DFT results

According to HSE06+D3, Cl<sub>4</sub>LiY in #12 (remark: without LO-TO splitting) has a maximum zone-center phonon frequency (no LO-TO splitting) of 310 cm^-1. At the DFT-PBEsol level, Co<sub>3</sub>PdSi<sub>4</sub> in #146 (remark: without LO-TO splitting) shows a maximum zone-center phonon frequency (no LO-TO splitting) of 411 cm^-1. At the DFT-PBEsol level, AcK<sub>2</sub>ScSe<sub>4</sub> in #10 (remark: without LO-TO splitting) shows a maximum zone-center phonon frequency (no LO-TO splitting) of 218 cm^-1. At the PET-OMat-S (machine-learned potential) level, ordered AlSnSe<sub>1.5</sub>S<sub>0.5</sub> in #42 (-1.5% axial strain in the [010] direction) (remark: without LO-TO splitting) shows a maximum zone-center phonon frequency (no LO-TO splitting) of 428 cm^-1. At the PET-MAD-S 1.6 (machine-learned potential) level, stannite-type CdCu<sub>2</sub>SnTe<sub>4</sub> (+0.75% axial strain in the [100] direction) (remark: without LO-TO splitting) shows a maximum zone-center phonon frequency (no LO-TO splitting) of 180 cm^-1. Experiment gives unstrained CdCu2SnTe4 (I-42m) a highest zone-centre phonon of 196 cm⁻¹ (powder, Raman). At the HSE06+D3 level, HSeTeY in #6 (remark: without LO-TO splitting) shows a maximum zone-center phonon frequency (no LO-TO splitting) of 2406 cm^-1. At the PET-MAD-S 1.6 (machine-learned potential) level, C<sub>6</sub>Mo<sub>5</sub>Zr in #123 (remark: without LO-TO splitting) shows a maximum zone-center phonon frequency (no LO-TO splitting) of 680 cm^-1. At the DFT (LDA) level, Ag<sub>2</sub>BSe<sub>4</sub>Tl in #82 (remark: without LO-TO splitting) shows a maximum zone-center phonon frequency (no LO-TO splitting) of 540 cm^-1. At the PET-MAD-S 1.6+D3(BJ) (machine-learned potential) level, lithium aluminum disulfide in #115 (remark: without LO-TO splitting) shows a maximum zone-center phonon frequency (no LO-TO splitting) of 495 cm^-1. According to DFT (LDA), ordered Mg<sub>0.25</sub>Cd<sub>0.5</sub>Hg<sub>0.25</sub>Se in #121 (remark: without LO-TO splitting) has a maximum zone-center phonon frequency (no LO-TO splitting) of 290 cm^-1. At the rVV10 level, hafnium triselenide in #11 (remark: without LO-TO splitting) shows a maximum zone-center phonon frequency (no LO-TO splitting) of 259 cm^-1. Experimentally, HfSe3 (P21/m) has a highest zone-centre phonon of 296 cm⁻¹ (Ag diatomic Se-Se stretch, Raman). According to DFT-PBEsol, Ba4Se3Te in Pmmm (remark: without LO-TO splitting) has a maximum zone-center phonon frequency (no LO-TO splitting) of 134 cm^-1. According to hybrid DFT (HSE06), MgSiF6 in Fm-3m (remark: without LO-TO splitting) has a maximum zone-center phonon frequency (no LO-TO splitting) of 748 cm^-1. At the DFT (r2SCAN) level, zirconium monogermanide in #63 ((001)-plane biaxial strain: +1.5%) (remark: without LO-TO splitting) shows a maximum zone-center phonon frequency (no LO-TO splitting) of 246 cm^-1. At the DFT-PBEsol level, CsY2TlSe4 in P-6m2 (remark: without LO-TO splitting) shows a maximum zone-center phonon frequency (no LO-TO splitting) of 224 cm^-1. At the DFT (r2SCAN) level, CMn2 in P-3m1 (remark: without LO-TO splitting) shows a maximum zone-center phonon frequency (no LO-TO splitting) of 579 cm^-1. According to vdW-DF-cx, In<sub>2</sub>Zn in #140 (remark: without LO-TO splitting) has a maximum zone-center phonon frequency (no LO-TO splitting) of 167 cm^-1. According to hybrid DFT (HSE06), Cd<sub>3</sub>S<sub>2</sub>Se<sub>4</sub>Zn<sub>3</sub> in #156 (remark: without LO-TO splitting) has a maximum zone-center phonon frequency (no LO-TO splitting) of 319 cm^-1. According to rVV10, S in Cmme (at 1 GPa) (remark: without LO-TO splitting) has a maximum zone-center phonon frequency (no LO-TO splitting) of 704 cm^-1. When S (orthorhombic (rhombic), Fddd) at ambient pressure is measured, the highest zone-centre phonon is 473 cm⁻¹ (polycrystal, 300 K, Raman-active Ag internal mode, Raman scattering). At the DFT (r2SCAN) level, chalcopyrite AgSe<sub>2</sub>Tl ((100)-plane biaxial strain: -0.75%) (remark: without LO-TO splitting) shows a maximum zone-center phonon frequency (no LO-TO splitting) of 176 cm^-1. At the DFT-PBEsol level, AlLaPtSi<sub>2</sub> in #107 (remark: without LO-TO splitting) shows a maximum zone-center phonon frequency (no LO-TO splitting) of 377 cm^-1. According to GFN1-xTB (tight binding), Al<sub>2</sub>As<sub>4</sub>BGa in #156 (remark: without LO-TO splitting) has a maximum zone-center phonon frequency (no LO-TO splitting) of 574 cm^-1. At the DFT-PBEsol level, Zn3HgS4 in Cmmm (remark: without LO-TO splitting) shows a maximum zone-center phonon frequency (no LO-TO splitting) of 307 cm^-1. According to MACE-MPA-0 (machine-learned potential), Mo<sub>3</sub>Nb<sub>4</sub>W<sub>2</sub> in #164 (remark: without LO-TO splitting) has a maximum zone-center phonon frequency (no LO-TO splitting) of 230 cm^-1. According to vdW-DF-cx, zircon-type BVO (ε<sub>biax</sub> = +2.25% in the (001) plane, all other strains zero) (remark: without LO-TO splitting) has a maximum zone-center phonon frequency (no LO-TO splitting) of 830 cm^-1. In experiments on unstrained BiVO4 (I41/amd), the highest zone-centre phonon is 858 cm⁻¹ (Raman). At the DFT-PBEsol level, Mg2ScPd3 in P4/mmm (+3% uniaxial strain along [110], other dimensions held) (remark: without LO-TO splitting) shows a maximum zone-center phonon frequency (no LO-TO splitting) of 294 cm^-1. At the DFT (r2SCAN) level, I<sub>6</sub>MgRbSb in #149 (external pressure of 2 GPa) (remark: without LO-TO splitting) shows a maximum zone-center phonon frequency (no LO-TO splitting) of 228 cm^-1. At the DFT (r2SCAN) level, Al<sub>2</sub>MgO<sub>6</sub>Sn in #146 ((0001)-plane biaxial strain: +1.5%) (remark: without LO-TO splitting) shows a maximum zone-center phonon frequency (no LO-TO splitting) of 692 cm^-1. According to DFT (r2SCAN), ordered Mg<sub>0.375</sub>Hg<sub>0.125</sub>Zn<sub>0.5</sub>S in #156 (remark: without LO-TO splitting) has a maximum zone-center phonon frequency (no LO-TO splitting) of 409 cm^-1. At the hybrid DFT (HSE06) level, ordered Mg<sub>0.4</sub>Cd<sub>0.4</sub>Hg<sub>0.2</sub>Se<sub>0.2</sub>Te<sub>0.8</sub> in #8 ((010)-plane biaxial strain: -3%) (remark: without LO-TO splitting) shows a maximum zone-center phonon frequency (no LO-TO splitting) of 294 cm^-1. According to DFT-PBEsol, MgRh<sub>5</sub> in #155 (external pressure of 3 GPa) (remark: without LO-TO splitting) has a maximum zone-center phonon frequency (no LO-TO splitting) of 342 cm^-1. According to DFT (r2SCAN), Ca<sub>2</sub>Hf<sub>3</sub>O<sub>8</sub> in #12 (+2.25% shear deformation between [100] and [010]) (remark: without LO-TO splitting) has a maximum zone-center phonon frequency (no LO-TO splitting) of 661 cm^-1.